Simulation summary

compound; space group; system; functional; remark; result; experiment
GaSiCN; P3m1; -; r2SCAN; -; "isotropic shear modulus μ (Hill approximation) 152.3 GPa; modulus of elasticity (Hill average) 368.0 GPa; elastic stiffness coefficient c11 431.1 GPa; elastic stiffness coefficient c12 109.2 GPa; elastic stiffness coefficient c13 74.65 GPa"; -
MnFeAl2; P4/mmm; -; r2SCAN; doubtful: it relaxed to a cell whose proportions differ from the given one's by over 8%; "elastic stiffness coefficient c33 167.7 GPa; elastic stiffness coefficient c44 16.12 GPa; largest local magnetic moment (spin contribution) 3.359 μ_B"; -
YAg2In4 intermetallic; P4/mmm; -; r2SCAN; -; calculated energy band gap 0.00 eV; -
W5Au intermetallic; Cmmm; lattice fixed to that of Ta5Au; PBEsol; without LO-TO splitting; ω_max(Γ) 164 cm-1; -
LiNbS3 (lithium niobium sulfide); R3c; -; BLYP; doubtful: it includes the strain energy of another functional's geometry; formation energy per atom -0.98 eV atom⁻¹; -
KAg2PS4; I-42m; -; PBEsol; -; volume 21.9 Å³ per atom; volume = 22.56 Å³/atom (diffraction)
Si; Ia-3; -; PET-MAD-S 1.6 (machine-learned potential); -; volume 18.4 Å³ per atom; volume = 18.26 Å³/atom (diffraction)
Pb3O4; Pbam; +1.5% biaxial strain in the (100) plane, other dimensions held; r2SCAN; -; "total energy per atom referenced to zero strain 3.683 meV atom⁻¹; ⟨σ_∥⟩ (tension positive) 2.210 GPa"; -
Rh2PdZn3 intermetallic; P4/mmm; at a pressure of 8 GPa; r2SCAN; -; calculated energy band gap 0.00 eV; -
hexagonal VSi2; -; uniaxial strain ∥ [11-20]: +1.2%; PBEsol; -; "DOS near E_F (about ±0.2 eV) 0.581 states/eV per atom; total energy per atom referenced to zero strain 2.027 meV atom⁻¹; σ (uniaxial, tension positive) 4.346 GPa"; -
stannite Ag2ZnSiSe4; I-42m; -; HSE06; -; calculated smallest valence-to-conduction band gap at the same k-point 1.494 eV; -
BaTiN2 (barium titanium nitride); P4/nmm; -; GAM; doubtful; CBM effective mass 0.30 m_e; -
omega-Nb; -; -; SCAN; -; volume 18.2 Å³ per atom; Nb (Im-3m): volume = 17.98 Å³/atom (diffraction)
CaMgAu2Ga intermetallic; I-4m2; -; WC; -; DOS near E_F (about ±0.2 eV) 0.475 states/eV per atom; -
HfSi; Cmcm; -; HSE06; -; "DOS near E_F (about ±0.2 eV) 0.207 states/eV per atom; Fermi-surface average of v_F 5.764 10⁵ m/s"; -
Sc4SnC2Sb; P-6m2; -; PBEsol; -; "elastic stiffness coefficient c33 200.1 GPa; elastic stiffness coefficient c44 60.86 GPa; polycrystalline Poisson's ratio ν (Hill average) 0.229; polycrystalline P-wave velocity 6.094 km s⁻¹; v_t (polycrystal) 3.615 km s⁻¹; elastic-constant Debye temperature T_D 458.0 K"; -
K2TiCl6 (potassium titanium chloride); P-3m1; -; r2SCAN+SOC; -; calculated smallest valence-to-conduction band gap at the same k-point 2.371 eV; -
CsRb3K2As2 (cesium rubidium potassium arsenide); P3m1; uniaxial strain ∥ [0001]: +1%; r2SCAN; -; softest optical mode frequency at q = 0 (negative if unstable) 37.68 cm-1; -
Cd2OSe; I-42d; -; PBEsol; without LO-TO splitting; ω_max(Γ) 420 cm-1; -
V4InGaC2 (vanadium indium gallium carbide); P-6m2; -; r2SCAN; -; "lattice parameter a 2.965 Å; c-axis lattice parameter 13.15 Å; volumetric mass density 6.840 g/cm3; average nearest-neighbour interatomic distance 2.213 Å"; -
Ta5NbS4 (tantalum niobium sulfide); Cmmm; -; rVV10; -; calculated energy band gap 0.00 eV; -
TiPd7 intermetallic; Fm-3m; +3% equibiaxial strain in (001); PET-OMat-S (machine-learned potential); -; volume 15.5 Å³ per atom; -
MgZnO2 (magnesium zinc oxide); P-4m2; -4.5% biaxial (001) strain at constant perpendicular cell length; r2SCAN; -; "average nearest-neighbour interatomic distance 1.909 Å; minimum distance from Zn to its nearest neighbors 1.922 Å; longest center-to-vertex distance in the Zn coordination polyhedron 1.926 Å"; -
HfO2; P42/nmc; -; HSE06+BSE; -; index of refraction n at a wavelength of 589 nm accounting for electron-hole attraction 2.248; HfO2 (phase not stated): refractive index = 1.95 (infrared)